{"formula": "AgPdZr", "sg": "No. 107", "xc": "r²SCAN", "density of states N(E) averaged over approximately EF ± 0.2 eV [states/eV per atom]": 0.427, "average Fermi velocity [10⁵ m/s]": 4.893, "direction-averaged ωp [eV]": 4.171, "ωp (basal plane) [eV]": 4.316, "c-axis Drude plasma frequency [eV]": 3.867, "bulk resistivity × MFP, directional mean [10⁻¹⁶ Ω m²]": 15.76}
{"formula": "ordered Ba₁.₅Sr₀.₅N₂Br", "sg": "No. 1", "xc": "GGA-PBEsol", "density of states N(E) averaged over approximately EF ± 0.2 eV [states/eV per atom]": 0.470, "Voigt–Reuss–Hill shear modulus [GPa]": 20.76, "VRH Young's modulus [GPa]": 53.54, "Poisson's ratio (Hill)": 0.289, "speed of sound (longitudinal, polycrystalline) [km/s]": 3.682, "speed of sound (shear waves, polycrystal) [km/s]": 2.005}
{"formula": "Lu2NO", "sg": "R-3m", "xc": "r²SCAN", "density of states N(E) averaged over approximately EF ± 0.2 eV [states/eV per atom]": 0.222, "average Fermi velocity [10⁵ m/s]": 8.516, "direction-averaged ωp [eV]": 6.141, "ωp (basal plane) [eV]": 6.418, "c-axis Drude plasma frequency [eV]": 5.545, "bulk resistivity × MFP, directional mean [10⁻¹⁶ Ω m²]": 12.36}
{"formula": "TiHf₂Se₄Te₂", "sg": "No. 156", "xc": "r2SCAN+D3(BJ)-ATM+SOC", "density of states N(E) averaged over approximately EF ± 0.2 eV [states/eV per atom]": 0.223}
{"formula": "AlZnNiZr", "sg": "No. 187", "xc": "r2SCAN+rVV10", "density of states N(E) averaged over approximately EF ± 0.2 eV [states/eV per atom]": 0.304}
{"formula": "LaRu2B2", "sg": "Fddd", "xc": "r²SCAN", "density of states N(E) averaged over approximately EF ± 0.2 eV [states/eV per atom]": 0.402}
{"formula": "Ta4AuIn3", "sg": "P4/mmm", "xc": "GGA-PBEsol", "density of states N(E) averaged over approximately EF ± 0.2 eV [states/eV per atom]": 0.536, "Voigt–Reuss–Hill shear modulus [GPa]": 55.32, "VRH Young's modulus [GPa]": 149.0, "elastic stiffness constant C11 [GPa]": 303.2, "elastic stiffness constant C12 [GPa]": 61.93, "elastic stiffness constant C13 [GPa]": 123.8}
{"formula": "Au₂VNb", "sg": "No. 123", "xc": "GGA-PBEsol", "density of states N(E) averaged over approximately EF ± 0.2 eV [states/eV per atom]": 1.099, "average Fermi velocity [10⁵ m/s]": 3.591, "Voigt–Reuss–Hill shear modulus [GPa]": 67.49, "VRH Young's modulus [GPa]": 181.9, "elastic stiffness constant C11 [GPa]": 235.5, "elastic stiffness constant C12 [GPa]": 161.8}
{"formula": "AlGa₃N₃As", "sg": "No. 8", "xc": "r2SCAN+D3(BJ)-ATM", "density of states N(E) averaged over approximately EF ± 0.2 eV [states/eV per atom]": 0.032}
{"formula": "Ag₃ZnPt₄La₂", "sg": "No. 21", "case": "(100) plane strained biaxially by +1%", "xc": "r²SCAN", "density of states N(E) averaged over approximately EF ± 0.2 eV [states/eV per atom]": 0.328, "E(ε) − E(0) [meV atom⁻¹]": 2.172, "mean in-plane normal stress in the tension-positive convention [GPa]": 1.667}
{"formula": "PdNb₂", "sg": "No. 140", "case": "(001) plane strained biaxially by -0.8%", "xc": "HSE", "density of states N(E) averaged over approximately EF ± 0.2 eV [states/eV per atom]": 0.858, "E(ε) − E(0) [meV atom⁻¹]": 2.650, "mean in-plane normal stress in the tension-positive convention [GPa]": -3.188}
{"formula": "Al₆PdSc₂", "sg": "No. 164", "xc": "r²SCAN", "density of states N(E) averaged over approximately EF ± 0.2 eV [states/eV per atom]": 0.458}
{"formula": "cubic perovskite strontium ferrate(IV)", "sg": "No. 221", "case": "[001] axis strained uniaxially by +1.5%", "xc": "HSE", "density of states N(E) averaged over approximately EF ± 0.2 eV [states/eV per atom]": 0.079, "DOS spin polarization near EF [%]": 100, "maximum local spin moment [μB]": 3.642, "E(ε) − E(0) [meV atom⁻¹]": 1.673, "stress along the uniaxial loading direction (positive for tension) [GPa]": 3.093, "experiment": "SrFeO3 (Pm-3m): ordered moment = 2.96 μB (for Fe, at 2 K, by neutron diffraction, on a single crystal)"}
{"formula": "Pt4SiP", "sg": "R-3m", "xc": "HSE", "density of states N(E) averaged over approximately EF ± 0.2 eV [states/eV per atom]": 0.666}
{"formula": "Cu₂MoZr₃", "sg": "No. 123", "xc": "HSE", "density of states N(E) averaged over approximately EF ± 0.2 eV [states/eV per atom]": 0.849}
{"formula": "D022 vanadium trialuminide", "sg": "No. 139", "case": "under +6.75% shear between [100] and [001]", "xc": "rVV10", "density of states N(E) averaged over approximately EF ± 0.2 eV [states/eV per atom]": 0.253, "average Fermi velocity [10⁵ m/s]": 1.986, "E(ε) − E(0) [meV atom⁻¹]": 22.29, "tangential stress [GPa]": 7.204}
{"formula": "Al₄IrTi", "sg": "No. 65", "xc": "GGA-PBEsol", "density of states N(E) averaged over approximately EF ± 0.2 eV [states/eV per atom]": 0.702}
{"formula": "CuSbTe", "sg": "No. 31", "xc": "r²SCAN", "density of states N(E) averaged over approximately EF ± 0.2 eV [states/eV per atom]": 0.363, "direction-averaged ωp [eV]": 4.045, "bulk resistivity × MFP, directional mean [10⁻¹⁶ Ω m²]": 20.30}
{"formula": "NbScC₂", "sg": "No. 166", "case": "in the TiNbC₂ lattice", "xc": "r2SCAN-L", "density of states N(E) averaged over approximately EF ± 0.2 eV [states/eV per atom]": 0.142}
{"formula": "InTi₂P", "sg": "No. 194", "xc": "r²SCAN", "density of states N(E) averaged over approximately EF ± 0.2 eV [states/eV per atom]": 0.453}
{"formula": "InNb₆Ta", "sg": "No. 200", "xc": "GGA-PBEsol", "density of states N(E) averaged over approximately EF ± 0.2 eV [states/eV per atom]": 0.927, "Voigt–Reuss–Hill shear modulus [GPa]": 70.20, "VRH Young's modulus [GPa]": 186.3, "elastic stiffness constant C11 [GPa]": 284.1, "elastic stiffness constant C12 [GPa]": 126.7, "elastic stiffness constant C44 [GPa]": 65.03}
{"formula": "Pd₃YMg₂", "sg": "No. 123", "xc": "HSE12s", "density of states N(E) averaged over approximately EF ± 0.2 eV [states/eV per atom]": 0.360}
{"formula": "Cu₄HfY", "sg": "No. 123", "xc": "r²SCAN", "density of states N(E) averaged over approximately EF ± 0.2 eV [states/eV per atom]": 0.388, "direction-averaged ωp [eV]": 3.703, "ωp (basal plane) [eV]": 4.266, "c-axis Drude plasma frequency [eV]": 2.177, "bulk resistivity × MFP, directional mean [10⁻¹⁶ Ω m²]": 19.81, "product of resistivity and electron mean free path in the ab plane [10⁻¹⁶ Ω m²]": 14.76}
{"formula": "RuBiK₂O₆", "sg": "No. 225", "xc": "PBEsol+SOC", "density of states N(E) averaged over approximately EF ± 0.2 eV [states/eV per atom]": 0.549, "maximum local spin moment [μB]": 0.584, "maximum absolute m_orb over all atomic sites [μB]": 0.093}